{"formula": "Ta₂LiRbO₆", "sg": "R3m, #160", "xc": "PBEsol", "orientationally averaged effective hole mass (harmonic average) [m_0]": 1.546}
{"formula": "ZrHfSr₂O₆", "sg": "Amm2, #38", "xc": "PBE", "lowest optical phonon frequency at Γ (imaginary shown as negative) [cm^-1]": 15.13, "average high-frequency dielectric constant": 4.442, "zero-frequency electronic refractive index (directional average)": 2.108}
{"formula": "CdPbF₄", "sg": "R-3m, #166", "xc": "PBEsol", "volume [Å^3/atom]": 15.1}
{"formula": "MgCdZn2O4", "sg": "R3m", "case": "+1.5% biaxial strain in the (11-20) plane", "xc": "PBEsol", "volume [Å^3/atom]": 13.0}
{"formula": "γ-silver iodide", "observed": "volume = 34.31 Å³/atom (diffraction)", "xc": "SevenNet-0+D3(BJ) (machine-learned potential)", "volume [Å^3/atom]": 34.4}
{"formula": "BiBaO₂Br", "sg": "I4mm, #107", "xc": "BLYP", "volume [Å^3/atom]": 26.1}
{"formula": "HfO2", "sg": "P42/nmc", "case": "-3% biaxial strain in the (110) plane", "observed": "unstrained HfO2 (amorphous): band gap = 5.7 eV (electron energy loss spectroscopy)", "xc": "GW (G₀W₀@PBE)", "calculated band gap [eV]": 6.08}
{"formula": "tetramanganese nitride (Mn₄N)", "sg": "Pm-3m, #221", "xc": "PBEsol", "bulk modulus [GPa]": 245}
{"formula": "PdFe₅", "sg": "P-3m1, #164", "xc": "PBEsol", "remark": "not the ground state", "D_calc [g/cm³]": 8.777, "mean nearest-neighbour distance [Å]": 2.561, "unit-cell edge length a [Å]": 2.561, "length of lattice vector c [Å]": 25.69, "⟨d⟩ from the Fe site to its 12 NNs [Å]": 2.568}
{"formula": "W₂S₃Se", "sg": "P3m1, #156", "xc": "GFN1-xTB (tight binding)", "volume [Å^3/atom]": 17.4}
{"formula": "ferrous chloride (FeCl₂)", "case": "2D form, constrained to the FeBr₂ lattice", "xc": "PBEsol", "work function [eV]": 5.51}
{"formula": "NbSiO₄", "sg": "P2, #3", "xc": "BLYP", "density of states N(E) averaged over approximately E_F ± 0.4 eV [states/eV per atom]": 0.377}
{"formula": "MoSeTe", "case": "2D form, uniaxial strain of +3% parallel to the shortest primitive vector, no Poisson relaxation", "xc": "PBE", "mean nearest-neighbour distance [Å]": 2.609, "distance between the outermost atomic planes [Å]": 3.441, "minimum first-shell distance around Se [Å]": 2.556, "maximum distance from Se to its first-shell neighbors [Å]": 2.576}
{"formula": "Cu₃MnNi₄", "sg": "I4/mmm, #139", "case": "+1% (001) biaxial strain", "xc": "PBE", "volume [Å^3/atom]": 11.6}
{"formula": "Ta₂Zr₂Si₃Ge", "sg": "Pm, #6", "xc": "PBE", "unit-cell edge length a [Å]": 4.847, "unit-cell edge length b [Å]": 3.694, "length of lattice vector c [Å]": 7.756, "D_calc [g/cm³]": 8.385, "mean nearest-neighbour distance [Å]": 2.651, "lattice angle β of the conventional cell [degrees]": 90.20}
{"formula": "GeSb2SeTe3", "sg": "Imm2", "case": "at 3 GPa", "xc": "r²SCAN", "unit-cell edge length a [Å]": 5.851, "unit-cell edge length b [Å]": 5.955, "length of lattice vector c [Å]": 11.75, "D_calc [g/cm³]": 6.311, "mean nearest-neighbour distance [Å]": 2.757, "minimum first-shell distance around Se [Å]": 2.437}
{"formula": "SnSiO₄", "sg": "C2, #5", "xc": "PBE", "volume [Å^3/atom]": 18.8}
{"formula": "CdHgSSe", "sg": "Pmm2", "xc": "PET-MAD-S 1.6 (machine-learned potential)", "E_f [eV atom⁻¹]": -0.51}
{"formula": "In₆Ni₆Ho", "sg": "P6/mmm, #191", "xc": "PBE", "unit-cell edge length a [Å]": 5.322, "length of lattice vector c [Å]": 8.902}
{"formula": "Si₂C₃", "sg": "R3m, #160", "case": "at p = 9 GPa", "xc": "PET-MAD-S 1.6 (machine-learned potential)", "volume [Å^3/atom]": 9.0}
{"formula": "InGaAl2O6", "sg": "Cm", "case": "+2.25% shear strain between [001] and [010]", "xc": "PW91", "calculated band gap [eV]": 2.22}
{"formula": "GeBi₂STe₃", "case": "2D form, in-plane uniaxial ε = +4.5%, ⊥ shortest lattice translation", "xc": "PBE", "remark": "doubtful: the gap is so narrow that the bands may be crossed or inverted", "calculated direct band gap [eV]": 0.300}
{"formula": "Ge₃SiO₈", "sg": "C2/m, #12", "xc": "SevenNet-0 (machine-learned potential)", "volume [Å^3/atom]": 9.3}
{"formula": "Mo₂ZrHfC₄", "sg": "C2/m, #12", "case": "-2.4% (001) biaxial strain", "xc": "PBEsol", "maximum distance from Mo to its first-shell neighbors [Å]": 2.288, "strain perpendicular to the (001) plane [%]": 1.826}